Calculated properties

Calculations on a sheet of WPCl with PBE (remark: doubtful) yield an IP of 6.28 eV.

Calculations on trigonal Al₃SbAs₂ (P3m1) (-4.5% (0001) biaxial strain, out-of-plane dimension fixed) with PBE (remark: without LO-TO splitting) yield a highest-frequency Γ mode without LO–TO splitting of 397 cm-1.

With LAK, we obtain for hexagonal HfVN₂ (P6̄m2) (remark: doubtful) an average Fermi velocity of 3.339 10⁵ m/s.

With HSE06, we obtain for InGaAlP3 (P3m1) a theoretical band gap Eg of 2.03 eV.

With PBEsol, we obtain for orthorhombic BaSrHf₂O₆ (Imm2) (remark: doubtful) a hole effective mass mh* harmonically averaged over directions of 2.314 m_e.

Calculations on monoclinic Cd₃SiGe₂N₆ (C2/m) (fixed Zn₃SiGe₂N₆ cell) with PBEsol (remark: doubtful) yield a conduction-band effective mass of 0.71 m_e.

Calculations on trigonal MgSnN₂ (P3m1) (at p = 16 GPa) with PBEsol yield a lowest ω_opt(Γ) (< 0 if imaginary) of 114.4 cm-1.

With PBE+D3(BJ), we obtain for trigonal In₃GaTe₂Se₂ (P3m1) (-1% isotropic strain within the (0001) plane) an average volume per atom of 30.6 Å³ per atom.

Calculations on Mg4CdTe5 (R3m) with PBE yield a hole effective mass mh* harmonically averaged over directions of 0.384 m_e.

Calculations on tetragonal PtCu₂O₄ (I4₁/a) with LDA yield a ΔHf of -0.78 eV per atom.

Calculations on 4H-ZnS (P6₃mc) with Stillinger-Weber (force field) yield a total energy with respect to the R3m structure (form 1) of 0.00 meV atom⁻¹.

With PBEsol, we obtain for MgZnSe2 (R3m) (remark: without LO-TO splitting) a highest-frequency Γ mode without LO–TO splitting of 293 cm-1.

Calculations on Si2N2O (Cmc21) (+3% biaxial strain in the (100) plane, other dimensions held) with PBEsol (remark: without LO-TO splitting) yield a highest-frequency Γ mode without LO–TO splitting of 1039 cm-1.

Calculations on trigonal PdPtAsI (P3m1) with PBEsol (remark: doubtful) yield an average Fermi velocity of 3.295 10⁵ m/s.

In experiments on unstrained NiI2 (C2/m), the ordered moment is 1.6 μB (for Ni, 4.2 K). Calculations on NiI2 (C2/m) (-2.4% uniaxial strain along [100]) with r²SCANh yield a largest local magnetic moment (spin contribution) of 1.527 μ_B.

Calculations on hexagonal BiPd (P6₃/mmc) (+1.6% strain applied along the [11̄00] axis) with PBEsol yield a density of states within about 0.2 eV of the Fermi energy of 0.491 states/eV per atom, an average Fermi velocity of 8.401 10⁵ m/s, an E_strain of 0.921 meV atom⁻¹ and a uniaxial stress (tension positive) of 0.789 GPa.